Simulation summary

With GGA-PBEsol, we obtain for pyrochlore Zr₂Lu₂O₇ in Fd-3m a static dielectric constant of 72.7. With MACE-MPA-0 (machine-learned potential), we obtain for Hg5Se4Te in I-4m2 (remark: without LO-TO splitting) a highest zone-center phonon frequency of 153 cm⁻¹. With GGA-PBEsol, we obtain for tetragonal calcium titanium trioxide (CaTiO₃) in P4mm a volume of 11.7 Å³ per atom. In experiments on CaTiO3 (Pnma), the volume is 11.18 Å³/atom (diffraction). Calculations on tetragonal NiTi₂Si in I-4m2 (cell parameters taken from Mn₂NiSi) with revTPSS yield a net magnetic moment of 0.00 μB per atom. Calculations on monoclinic TiSiC₂ in Cm with GGA-PBE yield a hole mass (harmonic mean over directions) of 0.872 m_e. With r2SCAN+rVV10, we obtain for rhombohedral AlGa₃P₄ in R3m (1.5 GPa) a mean electron effective mass of 0.40 electron masses. Calculations on orthorhombic BC₂P in P222₁ (-1.2% [100] uniaxial strain) with PBE0@PBE yield a computed smallest direct gap of 2.379 eV. Calculations on rock-salt InSb in Fm-3m with GGA-PBEsol yield a density of states within about 0.2 eV of the Fermi level of 0.626 states/eV per atom and a mean Fermi velocity of 10.06 10⁵ m/s. With r²SCAN, we obtain for trigonal Mo₂TaN₃ in P-3m1 a density of states within about 0.4 eV of the Fermi level of 0.405 states/eV per atom. With SCAN, we obtain for rhombohedral NiRuSi₄ in R-3m a density of states within about 0.2 eV of the Fermi level of 0.342 states/eV per atom. With PW91, we obtain for cubic antiperovskite ZnMn₃C (ferromagnetically ordered) a computed band gap of 0.00 eV. Calculations on La2Ti2O5S in P4/mmm with MACE-MPA-0 (machine-learned potential) yield a shear modulus (Hill average) of 37.64 GPa, a Young's modulus (Hill average) of 103.8 GPa, an elastic constant C11 of 289.8 GPa, an elastic constant C12 of 141.2 GPa, an elastic constant C13 of 79.17 GPa and an elastic constant C33 of 172.6 GPa.